Computed values

tetragonal InBAs<sub>2</sub> in P-4m2, #115
functional: PET-OMAD-S (machine-learned potential)
remark: without LO-TO splitting
highest-frequency Γ mode without LO–TO splitting: 566 1/cm

rhombohedral barium titanium oxide, -3% uniaxial strain along [0001]
functional: GGA-PBEsol
remark: without LO-TO splitting
highest-frequency Γ mode without LO–TO splitting: 492 1/cm
experiment: unstrained BaTiO3 (R3m): highest zone-centre phonon 522 cm⁻¹ (single crystal, Raman scattering)

NaCl-type hafnium monocarbide, at 12 GPa
functional: PET-OMAD-S (machine-learned potential)
remark: without LO-TO splitting
highest-frequency Γ mode without LO–TO splitting: 436 1/cm

trigonal AlCuNi in P3m1, #156
functional: PET-OMAD-S (machine-learned potential)
remark: without LO-TO splitting
highest-frequency Γ mode without LO–TO splitting: 343 1/cm

cubic RuTiWTa in F-43m, #216
functional: r²SCAN
remark: without LO-TO splitting
highest-frequency Γ mode without LO–TO splitting: 291 1/cm

trigonal InSbNAs in P3m1, #156
functional: GGA-PBEsol
remark: without LO-TO splitting
highest-frequency Γ mode without LO–TO splitting: 449 1/cm

trigonal SnPbMgSe<sub>3</sub> in P3m1, #156
functional: PET-OMAD-S (machine-learned potential)
remark: without LO-TO splitting
highest-frequency Γ mode without LO–TO splitting: 227 1/cm

NbMo in P21/m
functional: PET-OMAD-S (machine-learned potential)
remark: without LO-TO splitting
highest-frequency Γ mode without LO–TO splitting: 240 1/cm

tetragonal CdKP in P4/nmm, #129
functional: GGA-PBEsol
remark: without LO-TO splitting
highest-frequency Γ mode without LO–TO splitting: 254 1/cm

tetragonal Nb<sub>2</sub>TaHfC<sub>4</sub> in I-4m2, #119
functional: GGA-PBEsol
remark: without LO-TO splitting
highest-frequency Γ mode without LO–TO splitting: 651 1/cm

orthorhombic CdPd<sub>2</sub>Ca<sub>2</sub> in Immm, #71
functional: GGA-PBEsol
remark: without LO-TO splitting
highest-frequency Γ mode without LO–TO splitting: 210 1/cm

rocksalt sodium hydride, at 12 GPa
functional: GGA-PBEsol
remark: without LO-TO splitting
highest-frequency Γ mode without LO–TO splitting: 831 1/cm
experiment: NaH (Fm-3m) at ambient pressure: highest zone-centre phonon 500.3 cm⁻¹ (powder, zone-centre TO phonon)